Simulation summary

monoclinic Ga8Te3Se3S2 [Cm], +3% strain applied along the [010] axis | HSE06@PBE | theoretical smallest direct gap: 1.008 eV
GaAl5Sb6 [Pm], +3.38% shear strain between [010] and [100] | HSE06@PBE | theoretical smallest direct gap: 1.364 eV
tetragonal titanium oxyfluoride (TiOF2) [P4/mmm] | GW (G0W0 from PBE) | theoretical smallest direct gap: 4.229 eV
Ca2BiTaO6 [Pmm2] | GGA-PBEsol | theoretical smallest direct gap: 1.995 eV
SnSi7 [Pm], -0.5% biaxial strain in the (001) plane | GFN1-xTB (tight binding) | theoretical smallest direct gap: 0.340 eV
rhombohedral Pb3CdSSe3 [R3m], biaxial ε∥ = +2%, (0001) plane | HSE | theoretical smallest direct gap: 0.871 eV
NaAgIn2S4 [C2/m], at 3 GPa | HSE06@PBE | theoretical smallest direct gap: 2.187 eV
SnSiO4 [Cmmm], -4.5% biaxial strain in the (100) plane, other dimensions held | HSE06@PBE | theoretical smallest direct gap: 5.168 eV
defect chalcopyrite ZnGa2S4 [I-4] | HSE06@PBE | theoretical smallest direct gap: 3.468 eV
tetragonal MoWO6 [P4mm], biaxial ε∥ = +2.4%, (110) plane | GGA-PBEsol (remark: doubtful: the cells may differ in a second way, such as a distortion that only some of them made, so their differences needn't come from the stated change) | theoretical smallest direct gap: 0.486 eV
HfSiO4 [Cmmm] | GW (G0W0 from LDA) | theoretical smallest direct gap: 4.115 eV
SiC [R-3m] | LDA | theoretical smallest direct gap: 1.775 eV; vs observed: SiC (3C, F-43m): smallest direct gap 6.0 eV (298 K)
PaOBr3 [C2/m], +1.2% shear strain between [100] and [010] | HSE | theoretical smallest direct gap: 3.147 eV
laurite (ruthenium disulfide) | GGA-PBE | theoretical smallest direct gap: 0.833 eV; vs observed: smallest direct gap 1.85 eV
orthorhombic silica (SiO2) [Ima2], +1.5% biaxial strain in (001), no Poisson relaxation | PBE0@PBE | theoretical smallest direct gap: 8.399 eV; vs observed: unstrained SiO2 (P42/mnm): optical gap 8.75 eV (single crystal, 290 K, optical absorption threshold)
InGaAlP3 [P3m1] | HSE | theoretical smallest direct gap: 2.026 eV
tetragonal TlScF4 [P4/mmm], +1% strain applied along the [001] axis | PBE0 | theoretical smallest direct gap: 6.672 eV
trigonal In2GaAs3 [P3m1], in the In2GaP3 lattice | LDA (remark: doubtful: the gap is so narrow that the bands may be crossed or inverted) | theoretical smallest direct gap: 0.131 eV
trigonal HgZn3Se4 [P3m1] | GGA-PBE | theoretical smallest direct gap: 0.386 eV
hexagonal lithium iodate, biaxial ε∥ = -1%, (0001) plane | HSE06@PBE | theoretical smallest direct gap: 5.058 eV
tetragonal lead titanate | GW (G0W0 from PBE) | theoretical smallest direct gap: 4.005 eV
monoclinic InGaScAlO6 [Cm], under 5 GPa | GGA-PBE | theoretical smallest direct gap: 2.960 eV
ZnCd2Se2Te [P3m1] | GLLB-SC | theoretical smallest direct gap: 1.139 eV
tetragonal Ba2ZrSnO6 [P4/mmm] | GLLB-SC | theoretical smallest direct gap: 5.534 eV; vs observed: BaZr0.5Sn0.5O3 (alloy, Pm-3m): band gap 4.2 eV (UV-vis diffuse reflectance at room temperature)